According to r2SCAN+D3, HgF in I4/mmm has a lattice constant a of 3.626 Å and a lattice constant c of 10.989 Å. Experiment gives it a = 3.67, c = 10.9 Å (D3_1 type).
According to revTPSS, Yb2Ti2O7 in Fd-3m has a lattice constant a of 10.048 Å. In the lab, it shows a = 10.02 Å (cubic pyrochlore, 250 K, neutron powder diffraction).
According to DFT-PBE, Ca4GdO(BO3)3 in Cm has a lattice constant a of 8.141 Å, a lattice constant b of 16.159 Å, a lattice constant c of 3.580 Å and a cell angle β of 101.30 degrees. As measured, it has a = 8.105, b = 16.032, c = 3.56 Å (295 K, powder XRD, on the paper's own axes).
At the DFT-r2SCAN level, Cs2AgF4 in Cmce shows a lattice constant a of 14.354 Å.